Simulation summary

1. h-BN [P63/mmc], +1.5% biaxial strain in the (0001) plane: GW (G0W0 from PBE) computed VBM–CBM gap 4.71 eV [experiment: unstrained BN (hexagonal, P63/mmc): band gap = 5.96 eV (quasi-direct)]
2. GeCO$_{4}$ [F-43m]: LAK computed VBM–CBM gap 4.01 eV
3. Ge$_{2}$N$_{2}$O [Cmc2$_{1}$], -1% uniaxial deformation along [001]: PBE0@PBE computed VBM–CBM gap 5.12 eV
4. SrCaAsI [Pmm2]: GW (G0W0 from PBE) computed VBM–CBM gap 1.66 eV
5. ordered Cd$_{0.2}$Zn$_{0.8}$Se [R3m], -1% (0001) biaxial strain: WC computed VBM–CBM gap 0.93 eV [experiment: Cd0.2Zn0.8Se (alloy, zincblende, F-43m): band gap = 2.37 eV (film, 300 K, spectroscopic ellipsometry)]
6. MnPtNi2 [R-3m]: r²SCAN (remark: not the ground state) computed VBM–CBM gap 0.00 eV
7. InAuSb$_{2}$ [P3m1], at the lattice parameters of InGaSb$_{2}$: GGA-PBE computed VBM–CBM gap 0.00 eV
8. ordered SnSSe$_{0.5}$Te$_{0.5}$ [P3m1], +2% (0001) biaxial strain, out-of-plane dimension fixed: r2SCAN+rVV10 computed VBM–CBM gap 0.00 eV
9. chalcopyrite zinc tin antimonide: HSEsol computed VBM–CBM gap 0.50 eV [experiment: band gap = 0.4 eV (chalcopyrite, 298 K)]
10. FeCoP [Amm2]: TPSS computed VBM–CBM gap 0.00 eV
11. Ga$_{2}$S$_{2}$Te [I4$_{1}$md], +1.6% (001) biaxial strain: HSE06@PBE computed VBM–CBM gap 2.95 eV
12. CrNiSe2 [P-3m1], +0.8% uniaxial strain along [1-100]: HSEsol computed VBM–CBM gap 0.00 eV
13. CdZn3Se2Te2 [Pm]: r²SCAN computed VBM–CBM gap 1.09 eV
14. CsCl-type ScRu, under an applied pressure of 12 GPa: WC computed VBM–CBM gap 0.00 eV
15. thortveitite-type zinc pyrovanadate: PBE0 computed VBM–CBM gap 4.23 eV
16. α-GeSe [Pnma]: MS2 computed VBM–CBM gap 0.79 eV [experiment: band gap = 1.0 eV (single crystal, optical absorption)]
17. Ga5PAs4 [I-4], -1.5% biaxial strain in the (001) plane: PBE0 computed VBM–CBM gap 2.02 eV [experiment: GaP0.2As0.8 (alloy, F-43m): band gap = 1.67 eV (polycrystal, 1e+17 carriers per cm³, 300 K, direct, electroreflectance)]
18. Ga$_{2}$ScInO$_{6}$ [R3], -3% (0001) biaxial strain, out-of-plane dimension fixed: HSE computed VBM–CBM gap 5.07 eV
19. luzonite AlGa3As4 [P-43m]: HSE06@PBE computed VBM–CBM gap 1.54 eV [experiment: Ga0.75Al0.25As (alloy, F-43m): band gap = 1.81 eV (film, 300 K, direct, reflectivity)]
20. CuMn7C2 [P4/mmm]: GGA-PBE (remark: doubtful) computed VBM–CBM gap 0.00 eV
21. InGaAl2Sb4 [P1], Cm order with 54% unlike pairs: r2SCAN+D3(BJ) computed VBM–CBM gap 0.74 eV
22. Pb$_{3}$LaTa$_{3}$O$_{12}$ [R3m], -1% uniaxial deformation along [0001]: GGA-PBEsol computed VBM–CBM gap 2.84 eV
23. ordered HgS$_{0.5}$Se$_{0.5}$ [P3m1], -2.4% (0001) biaxial strain: r²SCAN computed VBM–CBM gap 0.00 eV
24. Mg$_{2}$Cd$_{2}$ZnHgTe$_{6}$ [C2]: B3LYP computed VBM–CBM gap 1.97 eV
25. monoclinic HfO2 [P21/c]: HSE06@PBE computed VBM–CBM gap 5.91 eV [experiment: band gap = 5.8 eV (monoclinic)]
26. ordered Ba$_{0.5}$Sr$_{0.5}$ZrO$_{3}$ [P4/mmm]: B3LYP computed VBM–CBM gap 5.08 eV
27. ZrPI, 2D sheet, isotropic in-plane strain of +1%: HSE06@PBE computed VBM–CBM gap 2.58 eV
28. TiSiC$_{2}$ [R3m], -2% (0001) biaxial strain: HSEsol computed VBM–CBM gap 1.93 eV
29. PbSi$_{9}$ [I-4], +1.8% shear, axes [110] and [001]: HSE06@PBE computed VBM–CBM gap 0.92 eV
30. W$_{2}$MoO$_{9}$ [Cmmm], +1% (001) biaxial strain: GGA-PBE computed VBM–CBM gap 0.26 eV
31. MgSn5O6 [P4mm], +1.6% biaxial strain in the (001) plane, other dimensions held: PBE+D3(BJ) computed VBM–CBM gap 0.75 eV
32. KY$_{2}$CuS$_{4}$ [Cmcm]: r2SCANh computed VBM–CBM gap 1.77 eV